We ran PET-OMat-S (machine-learned potential) on tetragonal ZnNi$_{2}$Pd (P4/mmm) and found that its volume is 13 Å³/atom. We ran GGA-PBEsol on tetragonal NiV (P4/mmm) (ε_[001] = +0.5%, uniaxial) and found that its volume is 11 Å³/atom. We ran EAM (force field) on monoclinic Ni$_{6}$PdFe$_{2}$ (C2/m) and found that its volume is 12 Å³/atom. We ran r2SCAN+rVV10 on hexagonal SbB$_{2}$N$_{3}$ (P6$_{3}$/m) and found that its volume is 11 Å³/atom. When cubic PtAs$_{2}$ (Pa$\bar{3}$) is calculated with LAK, the volume is 19 Å³/atom. When it is measured, the volume is 17.70 Å³/atom (diffraction). When MoS2 (P42/mnm) is calculated with r2SCAN meta-GGA, the volume is 18 Å³/atom. Experimentally, MoS2 (R3m) has a volume of 17.68 Å³/atom (diffraction). We ran r2SCAN+rVV10 on orthorhombic SnH$_{3}$BrClF (Pnma) and found that its volume is 21 Å³/atom. We ran optPBE-vdW on triclinic C$_{4}$N$_{5}$Te$_{3}$ (P$\bar{1}$) and found that its volume is 17 Å³/atom.